tetragonal intermetallic ScRhAu2 [P4/mmm, #123] by LDA → volume 15.8 Å3/atom
orthorhombic Br1 F3 Pd1 Tl2 [Amm2, #38] by HSE06 → volume 23.9 Å3/atom
trigonal niobium titanium carbide (NbTi5C6) [P-3m1, #164], -1.5% uniaxial strain along [0001] by HISS → volume 10.0 Å3/atom
tetragonal intermetallic Au3Cu [P4/mmm, #123] by HSE06 → volume 16.2 Å3/atom; vs lab value: Au3Cu (Pm-3m): volume = 15.76 Å³/atom (diffraction)
V5Ni [Cmmm], at 1.5 GPa by MEAM (force field) → volume 13.1 Å3/atom
hexagonal calcium yttrium sulfide (CaYS2) [P6_3/mmc, #194] by r2SCAN → volume 22.1 Å3/atom
monoclinic Hg4 S1 Se2 Te1 [Pm, #6] by PBEsol → volume 29.3 Å3/atom
clinocervantite (SbO2) by PET-OMat-S (machine-learned potential) → volume 13.4 Å3/atom; vs lab value: volume = 12.66 Å³/atom (diffraction)